Simulation summary

formula	symmetry	expt.	functional	result
LiGaO2	Pna21	a = 5.406, b = 6.38, c = 5.013 Å (beta, orthorhombic, Pna2_1 setting, X-ray powder diffraction, on the paper's own axes)	r2SCAN+D3	a 5.374 angstrom; unit-cell edge length b 6.317 angstrom; unit-cell edge length c 4.980 angstrom
wurtzite MgTe	P6_3mc	a = 4.529 Å (wurtzite)	r2SCAN	a 4.582 angstrom; unit-cell edge length c 7.431 angstrom
beta-pyrochlore RbOs2O6	-	a = 10.114 Å (β-pyrochlore)	B3LYP	a 10.187 angstrom
TmFeO3	Pnma	a = 5.576, b = 7.584, c = 5.251 Å (diffraction, on the paper's own axes)	revPBE	a 5.634 angstrom; unit-cell edge length b 7.690 angstrom; unit-cell edge length c 5.257 angstrom
MgCr2O4	Cmcm	a = 2.851, b = 9.489, c = 9.679 Å (powder, X-ray diffraction, on the paper's own axes)	revPBE+D3	a 2.810 angstrom; unit-cell edge length b 9.544 angstrom; unit-cell edge length c 9.699 angstrom
natalyite (NaVSi2O6)	-	a = 9.634, b = 8.741, c = 5.296 Å (on the paper's own axes)	vdW-DF3-opt2	a 9.734 angstrom; unit-cell edge length b 8.721 angstrom; unit-cell edge length c 5.262 angstrom; interaxial angle β 106.81 degrees
β-LiAl	Fd-3m	a = 6.37 Å (δ, cubic)	r2SCAN	a 6.343 angstrom
AlVTe2O8	P21/c	a = 7.935 Å (298 K, X-ray diffraction, on the paper's own axes)	LDA	a 7.625 angstrom; unit-cell edge length b 4.767 angstrom; unit-cell edge length c 17.279 angstrom; interaxial angle β 113.57 degrees
rhombohedral LaAlO3	R-3c	a = 3.79 Å (pseudo-cubic perovskite, single crystal, pseudo-cubic lattice parameter)	revPBE+D3	a 5.371 angstrom; unit-cell edge length c 13.091 angstrom
IrAs3	Im-3	a = 8.467 Å (skutterudite, 298 K)	LDA	a 8.433 angstrom
TlGaTe2	I4/mcm	a = 8.429, c = 6.865 Å (diffraction)	AM05	a 8.438 angstrom; unit-cell edge length c 6.804 angstrom
wolframite NiWO4	-	a = 4.6, b = 5.666, c = 4.912 Å (powder X-ray diffraction, on the paper's own axes)	optB88-vdW	a 4.575 angstrom; unit-cell edge length b 5.687 angstrom; unit-cell edge length c 4.942 angstrom; interaxial angle β 89.90 degrees
defect chalcopyrite HgGa2S4	-	a = 5.5 Å	revPBE	a 5.726 angstrom; unit-cell edge length c 10.517 angstrom
CsTa3O6(SeO3)2	P-3m1	a = 5.515, c = 10.571 Å (293 K, diffraction)	r2SCAN	a 5.549 angstrom; unit-cell edge length c 10.662 angstrom
NdAlO3	R-3c	a = 5.322, c = 12.916 Å	r2SCAN+rVV10	a 5.321 angstrom; unit-cell edge length c 12.881 angstrom
YCu2	Imma	a = 4.308, b = 6.891, c = 7.303 Å (diffraction, on the paper's own axes)	PBEsol	a 4.226 angstrom; unit-cell edge length b 6.722 angstrom; unit-cell edge length c 7.243 angstrom
α-MgH2	P4_2/mnm	a = 4.517, c = 3.021 Å	optB88-vdW	a 4.502 angstrom; unit-cell edge length c 2.995 angstrom
alpha-GeTe	R3m	a = 4.164, c = 10.69 Å (rhombohedral, 298 K, hexagonal axes)	PBE	a 4.226 angstrom; unit-cell edge length c 10.923 angstrom
ilmenite NiTiO3	R-3	a = 5.05, c = 13.85 Å (E2_2)	vdW-DF3-opt2	a 5.032 angstrom; unit-cell edge length c 13.647 angstrom
RbCu2VS4	Ama2	a = 7.382, b = 18.187, c = 5.413 Å (293 K, diffraction, on the paper's own axes)	r2SCAN	a 7.420 angstrom; unit-cell edge length b 18.442 angstrom; unit-cell edge length c 5.402 angstrom
RbCoF3	Pm-3m	a = 4.116 Å (perovskite)	vdW-DF-cx	a 4.109 angstrom
reedmergnerite (NaSi3BO8)	-	a = 7.839, b = 12.373, c = 6.807 Å (triclinic feldspar, B ordered in T1o, single crystal, 300 K, C-1 setting, single-crystal X-ray diffraction, on the paper's own axes)	AM05	a 6.864 angstrom; unit-cell edge length b 7.268 angstrom; unit-cell edge length c 7.509 angstrom; lattice angle α 114.75 degrees; interaxial angle β 100.94 degrees; unit-cell parameter γ 106.90 degrees
hexagonal FeGe	P6/mmm	a = 4.997 Å (hexagonal)	optB88-vdW	a 4.961 angstrom; unit-cell edge length c 4.047 angstrom
perovskite KCuF3	I4/mcm	a = 5.857, c = 7.849 Å	r2SCANh	a 5.831 angstrom; unit-cell edge length c 7.803 angstrom
YMnO3	P63cm	a = 6.139, c = 11.407 Å (293 K, diffraction)	PBEsol	a 6.055 angstrom; unit-cell edge length c 11.413 angstrom
LiSn2As2	R-3m	-	HSE06+D3	a 3.920 angstrom; unit-cell edge length c 24.517 angstrom
cubic CsPbCl3	Pm-3m	a = 5.61 Å (cubic perovskite)	HSE06	a 5.696 angstrom
monoclinic WO2	P2_1/c	a = 5.557, b = 4.899 Å (single crystal, 104 K, synchrotron single-crystal X-ray diffraction, on the paper's own axes)	HSE06+D3	a 5.503 angstrom; unit-cell edge length b 4.895 angstrom; unit-cell edge length c 5.630 angstrom; interaxial angle β 120.95 degrees
Os2Si3	Pbcn	a = 11.094, b = 8.927, c = 5.551 Å (diffraction, on the paper's own axes)	r2SCAN-L	a 11.242 angstrom; unit-cell edge length b 8.993 angstrom; unit-cell edge length c 5.618 angstrom
Co2FeSi	Fm-3m	a = 5.645 Å (powder XRD)	LAK	a 5.680 angstrom
YCl3	C2/m	a = 6.92, b = 11.94, c = 6.44 Å (diffraction, on the paper's own axes)	r2SCAN	a 6.928 angstrom; unit-cell edge length b 11.963 angstrom; unit-cell edge length c 6.582 angstrom; interaxial angle β 110.02 degrees
stolzite (PbWO4)	-	a = 5.46, c = 12.05 Å (stolzite)	HSEsol	a 5.441 angstrom; unit-cell edge length c 11.881 angstrom